Calculated properties

1. 1T-germanium diiodide: PBE+D3 calculated lowest direct bandgap 1.93 eV; vs measured: band gap 2.59 eV (optical measurement)
2. K2Hg3Sn2S8 (Aea2), on the r2SCAN+rVV10 structure: DD-RSH-CAM with spin-orbit coupling calculated lowest direct bandgap 3.56 eV
3. Mg10Si3O14(OH)4 (Pnn2): r2SCAN0 calculated lowest direct bandgap 8.59 eV
4. Tl₄Nb₂S₁₁ (P1̄, #2), at the r2SCAN+rVV10 geometry: CAM-B3LYP calculated lowest direct bandgap 4.57 eV
5. AgTe (Pnma): B3LYP (remark: it relaxed far from the starting structure) calculated lowest direct bandgap 0.78 eV; vs measured: band gap 0.73 eV (orthorhombic)
6. Na2O2 (P-62m): PBE calculated lowest direct bandgap 2.22 eV
7. Ag₇PbP₃S₁₂ (P2₁/c, #14), at the r²SCAN equilibrium geometry: G0W0@r2SCAN calculated lowest direct bandgap 2.81 eV
8. strontium hexaboride (SrB₆) (Pm3̄m, #221): HSE06+D3 calculated lowest direct bandgap 0.35 eV; vs measured: band gap 1.15 eV (cubic hexaboride, single crystal, ARPES)
9. iridium disulfide (IrS₂) (Pnma, #62), at the r²SCAN equilibrium geometry: G0W0@HSE06 calculated lowest direct bandgap 1.24 eV; vs measured: optical gap 0.9 eV (orthorhombic, polycrystal, p-type)
10. β-potassium sulfate: PBE0 calculated lowest direct bandgap 7.92 eV
11. monoclinic gallium telluride, at the r2SCAN+rVV10 geometry: G0W0@r2SCAN calculated lowest direct bandgap 1.95 eV; vs measured: band gap 1.65 eV (micro-photoluminescence)
12. SrTa2O6 (Pnma), on the r2SCAN structure: GLLB-SC calculated lowest direct bandgap 5.86 eV; vs measured: band gap 4.4 eV (orthorhombic)